DFT results

* ordered ZrSSe0.75Te0.25 (space group P3m1): rev-vdW-DF2 electronic density of states near the Fermi level (within about 0.4 eV) 0.220 states/eV per atom
* monoclinic CoGe: r²SCAN average distance from Ge to its 6 nearest neighbors 2.406 Å
* ScInTe2 (space group P-3m1), 1 + 1 superlattice: r²SCAN formation energy -0.98 eV atom⁻¹
* NbRu4VZn2 (space group P4/mmm), (2+2) SL: r²SCAN electronic density of states near the Fermi level (within about 0.4 eV) 0.597 states/eV per atom
* AlSbGa2Se4Te2 (space group R3m), 2 + 2 superlattice: rev-vdW-DF2 formation energy -0.38 eV atom⁻¹
* AgAuCa4N2 (space group Amm2), (1+1) SL: SG4 volume 19.5 Å3/atom
* AgAuBr2CuI2 (space group P-4), (2+2) SL: GGA-PBEsol volume 29.1 Å3/atom
* AuGaNiPt (space group P4/mmm), (2+2) SL: DFT-LDA (remark: doubtful: it includes the strain energy of another functional's geometry) formation energy -0.27 eV atom⁻¹
* AlGaSSeTe (space group Pc), (2+2) SL: HSE calculated Eg 2.78 eV
* rutile WO2 (space group P42/mnm): SCAN electronic density of states near the Fermi level (within about 0.4 eV) 0.291 states/eV per atom
* Pb2Rh (space group Cmce): r²SCAN formation energy -0.12 eV atom⁻¹
* ordered CrCoSi0.5Ge0.5 (space group P-3m1), (4+4) SL: PET-OMat-S (machine-learned potential) volume 11.8 Å3/atom
* ReSTe (space group F-43m): PET-MAD-S 1.6 (machine-learned potential) volume 21.3 Å3/atom [lab value: volume 21.11 Å³/atom (296 K, diffraction)]
* ordered SrAgBiSe1.5S1.5 (space group P-1), (2+2) SL: r2SCAN+D3(BJ) (remark: doubtful: it includes the strain energy of another functional's geometry) formation energy -1.02 eV atom⁻¹
* Bi2Pb2S5, two-dimensional crystal, 2L, θ = 180°, S aligned over a deeper S atom: sX-LDA calculated Eg^dir 0.976 eV
* BiNi2Sb (space group Amm2): r²SCAN mass density 10.52 g/cm3, average nearest-neighbour interatomic distance 2.619 Å, a-axis lattice constant 3.952 Å, lattice parameter b 3.640 Å, lattice constant c 9.840 Å, average distance from Bi to its 7 nearest neighbors 2.784 Å
* As4MoNb (space group P2/c), (2+2) SL: PBEsol+DMFT long-time d-shell moment in the paramagnet (maximum over sites) 0.120 μB, largest instantaneous d-shell magnetic moment 1.755 μB, m*/m_band 1.101
* Ag6Cu4ScZr (space group Pmn2_1), (2+2) SL: GGA-PBEsol electronic density of states near the Fermi level (within about 0.4 eV) 0.495 states/eV per atom
* CsGdSe2 (space group R-3m): r²SCAN magnetic moment per atom 1.75 Bohr magnetons per atom
* AgCuS4Sc2 (space group P222_1), (2+2) SL: HSE mass density 3.555 g/cm3, average nearest-neighbour interatomic distance 2.421 Å, a-axis lattice constant 5.614 Å, lattice parameter b 11.61 Å, lattice constant c 5.583 Å, average distance from Cu to its 4 nearest neighbors 2.369 Å
* Hf3Nb3Sn2 (space group R32), 1 + 1 superlattice: HSEsol volume 19.6 Å3/atom
* AgCdY2 (space group Fm-3m): TM electronic density of states near the Fermi level (within about 0.4 eV) 0.964 states/eV per atom
* MoPdNi2Ge2 (space group P4mm): AM05 (remark: doubtful: the average over energy may be far from the value at the Fermi level itself, and can even change the other way) electronic density of states near the Fermi level (within about 0.4 eV) 0.791 states/eV per atom
* Co2HfMn2Zn (space group Imm2), (1+1) SL: GGA-PBEsol (remark: not the ground state) electronic density of states near the Fermi level (within about 0.4 eV) 1.068 states/eV per atom, spin polarization near the Fermi level 8.22 %, shear modulus (VRH average) 83.07 GPa, E_Hill 218.3 GPa, maximum phonon frequency at Γ (simulation cell) 361.3 1/cm, largest local magnetic moment (spin contribution) 1.109 μB
* ordered Sc0.25Ga0.25In0.25Al0.25N (space group P1), (2+2) SL: GGA-PBEsol (remark: doubtful: the cells may differ in a second way, such as a distortion that only some of them made, so their differences needn't come from the stated change) onset energy of strong light absorption (abs. coeff. 10/μm) 3.458 eV
* Ir4Y3Zr (space group P4/mmm): PET-OMAD-S (machine-learned potential) elastic stiffness c44 60.23 GPa, maximum phonon frequency at Γ (simulation cell) 228.6 1/cm, polycrystalline Poisson's ratio ν (Hill average) 0.358, polycrystalline longitudinal sound velocity 4.073 km/s, speed of sound (shear waves, polycrystal) 1.915 km/s, elastic-constant Debye temperature TD 241.0 K
* Ca2CdGa6Li (space group P-4m2), (1+1) SL: r²SCAN mass density 5.102 g/cm3, average nearest-neighbour interatomic distance 2.682 Å, a-axis lattice constant 4.250 Å, lattice constant c 11.13 Å, average distance from Li to its 4 nearest neighbors 2.584 Å, average distance from Cd to its 4 nearest neighbors 2.685 Å
* AsPRu3 (space group P3m1), (3+3) SL: HSE calculated Eg 0.00 eV
* AgCeOS (space group P4/nmm): MACE-MPA-0 (machine-learned potential) volume 17.9 Å3/atom
* ordered Sr0.5Ca0.5RhO (space group P-4m2), (1+1) SL: r²SCAN electronic density of states near the Fermi level (within about 0.4 eV) 0.714 states/eV per atom
* Pd2Te (space group P63/mmc): r2SCAN+rVV10 electronic density of states near the Fermi level (within about 0.4 eV) 0.514 states/eV per atom
* Au2Ta3W3 (space group R-3), (2+2) SL: MS1 (remark: doubtful: it includes the strain energy of another functional's geometry) formation energy 0.06 eV atom⁻¹